Compound  Space group  System  Method  Remark  Result  experiment
Nb5VC6  P-3m1  -  PBEsol  -  E_f -0.59 eV/atom  -
K2NaTaO8  I-42m, tetragonal  -  PBEsol  -  hole effective mass (harmonic mean over directions) 3.244 m0; single-crystal elastic constant C11 89.60 GPa; single-crystal elastic constant C12 17.19 GPa; single-crystal elastic constant C13 20.89 GPa; single-crystal elastic constant C33 35.70 GPa  -
Ra2SeF2  I4/mmm, tetragonal  -  PBEsol  -  E_f -3.02 eV/atom  -
AgInTe2  R3m, rhombohedral  -  PBEsol  -  E_f -0.17 eV/atom  AgInTe2 (I-42d): formation enthalpy -115.1 kJ/mol, or -0.2982 eV/atom (powder, 298 K, solid-state EMF at 420-489 K)
Tl2SBr6  Fm-3m, cubic  -  LAK  -  E_f -0.63 eV/atom  -
Ba3Sc2WO9  P-3m1, trigonal  -  HISS+SOC  -  calculated bandgap energy 4.43 eV  -
tetragonal HfO2  -  [001]–[110] shear strain: +5.4%  PBEsol  without LO-TO splitting  highest-frequency Γ mode without LO–TO splitting 668 cm-1  unstrained HfO2 (P21/c): highest zone-centre phonon 773 cm⁻¹ (Raman scattering)
K3NaN4I2  Cm  -  HSE06  -  calculated bandgap energy 0.00 eV  -
LuAgO  P4/nmm, tetragonal  -  WC  -  DOS within ~0.2 eV of E_F 0.159 states/eV per atom  -
NaRb2TlI6  R-3  -  PBEsol  doubtful  ε_∞ (isotropic average) 5.668; n_avg (long-wavelength limit, mean over directions) 2.381  -
CaTlN  P4/nmm, tetragonal  -  MS-B86bl  -  average volume per atom 19.6 Å³ per atom  -
V6C3N  R3  -  r2SCAN  -  ab-plane electron-phonon resistivity at 300 K 103.6 μΩ-cm; phonon-induced electrical resistivity in the c direction at 300 K 49.65 μΩ-cm; electron-phonon coupling strength λ 0.853; electron mean free path at 300 K 1.782 nm  -